DFT results

* ordered W0.5Mo0.5Se2 [P-3m1, trigonal], +3% isotropic strain within the (0001) plane: GFN1-xTB (tight binding) calculated band gap 0.55 eV [measured: W0.5Mo0.5Se2 (monolayer, P63/mmc): optical gap = 1.57 eV (monolayer, 300 K, photoluminescence)]
* BiSb5Te6 [P3m1, trigonal], +2.4% isotropic strain within the (0001) plane: PBE+D3(BJ) volume per atom 32.2 Å^3/atom